First-principles data

compound	space group	functional	remark	top zone-centre optical mode [1/cm]	measured
h-GaTe	-	r2SCAN+D4	without LO-TO splitting	288	GaTe (P63/mmc): highest zone-centre phonon 287 cm⁻¹ (by Raman spectroscopy, on a film)
ordered Ga₀.₇₅Al₀.₂₅P	I4̄2m	r2SCAN+rVV10	without LO-TO splitting	449	-
In₆WO₁₂	R3̄	DFT-HSE06	without LO-TO splitting	839	-
Li₄Fe₂Si₃O₁₀	C2/c	r2SCAN+U	without LO-TO splitting	1063	-
Ca2V2O7	P-1	DFT-r2SCAN	without LO-TO splitting	963	-
MgHfO₃	R3c	PBE0	without LO-TO splitting	768	-
Ag₂InGaS₄	I4̄	r2SCANh	without LO-TO splitting	351	-
Ca₂Hf₃O₈	C2/m	r2SCAN0	without LO-TO splitting	681	-
SrSiO3	P-1	DFT-r2SCAN	without LO-TO splitting	1036	-
BaTiOF₄	Pbcn	DFT-HSE06	without LO-TO splitting	817	-
Tl3TaO4	P63	DFT-r2SCAN	without LO-TO splitting	830	-
Rb2AgTaS4	Fddd	HSEsol	without LO-TO splitting	441	-
MgGa₂SiN₄	I4̄2m	r2SCAN+rVV10	without LO-TO splitting	812	-
zircon-type GdVO₄	-	r2SCAN+U	without LO-TO splitting	904	highest zone-centre phonon 884 cm⁻¹ (Raman)
MgGaF₅	P1̄	r2SCAN0	without LO-TO splitting	684	-
Hg₂BeTe₃	Cmc2₁	r2SCANh	without LO-TO splitting	439	-